Calculated properties

crystal & space group & system & method & remark & result & measured \\
\hline
Pa2NiIn4Sb2 & I4/mmm & - & r²SCAN & - & net magnetization 0.00 μB per atom & - \\
tetragonal CsPt4P & #123 & - & r²SCAN & - & ΔEf -0.21 eV per atom & - \\
tetragonal Pt5Si & #140 & - & r²SCAN & - & ΔEf -0.31 eV per atom & - \\
orthorhombic VFeAs2 & #31 & double counting: fixed, kelvin: 600 & PBEsol+DMFT at 600 K with a fixed double counting & - & smaller of the magnetic-ion shares of the valence and conduction band edge states in DMFT, taken as 0 when no gap exists or a wide band sets it 0.0 % & - \\
rhombohedral RbAl(SeO3)2 & #166 & - & r²SCAN & - & calculated Eg^dir 5.21 eV & - \\
crystal of germanium grown at 900 °C with gallium impurities at a density of 10^20.22 cm⁻³ & - & - & r2SCAN & an upper limit & log₁₀ of the concentration of compensating charges in cm⁻³ 12 & - \\
CrB-type HfAl & Cmcm & - & r²SCAN & - & net magnetization 0.00 μB per atom & - \\
rock-salt ZnS & Fm-3m & - & GGA-PBE & - & average volume per atom 16.6 A^3/atom & ZnS (16-layer polytype, P63mc): volume 19.78 Å³/atom (diffraction) \\
tetragonal TiNF & #109 & - & r2SCAN+D4 & - & net magnetization 0.00 μB per atom & - \\
Br|Ge4Si2|Br at −3% strain with 20×10¹² electrons per cm² & - & - & LDA (rigid bands) & - & Stark shift ΔEg 182 meV; CET 1.51 nm & - \\
orthorhombic GaVO4 & #63 & - & r2SCAN+rVV10 & - & hole self-trapping energy 0.18 eV; position of the hole polaron level relative to the valence band edge 1.00 eV & - \\
cubic Na2Po & #225 & - & r2SCAN+rVV10 & - & ΔEf -0.94 eV per atom & - \\
tetragonal Ba5Si3(103) & #140 & - & GGA-PBE & - & surface energy 0.48 J/m² & - \\
orthorhombic Bi2O2S & #58 & - & HSE & - & calculated band gap 1.58 eV & - \\
orthorhombic Na3NO4 & #31 & - & HSE & - & calculated band gap 5.34 eV & - \\
tetragonal LaRu2Ga2B(001) & #123 & - & r2SCAN+rVV10 & - & surface energy 1.63 J/m² & - \\